- NaHZr2O5 (Cm): HSEsol calculated energy gap 4.3 eV
- scheelite-type AgReO4: HSE06@PBE calculated energy gap 4.3 eV
- hexagonal diamond Si, under biaxial strain of +3% in the (0001) plane: GW (G0W0@LDA) calculated energy gap 0.9 eV; vs experimental value: unstrained Si (4-layer polytype, P63/mmc): band gap = 1.2 eV (optical transmission)
- WC (#186), under biaxial strain of +1% in the (0001) plane: DFT-r2SCAN calculated energy gap 0.0 eV; vs experimental value: unstrained WC (P-6m2): band gap = 0 eV (a metal, no gap)
- HfTiGe2Si2 (#22): LAK calculated energy gap 0.0 eV
- ZrPtS4 (P2/m), -1.2% uniaxial strain along [010]: DFT (LDA) calculated energy gap 0.5 eV
- TiNi3GeSi3 (#6): revPBE calculated energy gap 0.0 eV
- rock-salt YbSe (Fm-3m), +2% biaxial strain in the (001) plane: DFT-PBEsol (remark: doubtful; 4f levels left out) calculated energy gap 1.7 eV; vs experimental value: unstrained YbSe (Fm-3m): band gap = 1.35 eV (lower end of a quoted experimental range)
- LaCuOS (#129), under biaxial strain of +2% in the (001) plane: GW (G0W0@PBE) calculated energy gap 2.7 eV; vs experimental value: unstrained LaCuOS (P4/nmm): band gap = 3.1 eV
- BaSrCa2Ti4O12 (#139), under biaxial strain of +3% in the (001) plane: PW91 calculated energy gap 1.7 eV
- InAlN2 (#31), under biaxial strain of -3% in the (001) plane: DFT-PBE calculated energy gap 1.0 eV; vs experimental value: Al0.5In0.5N (alloy, wurtzite, P63mc): optical gap = 2.56 eV (film, sputtered on sapphire, degenerate n-type 10^20-10^21 cm-3, Burstein-Moss shifted)
- HfTi3Si4 (#6), ordering with Pm symmetry, 40% of pairs unlike: PW91 calculated energy gap 0.0 eV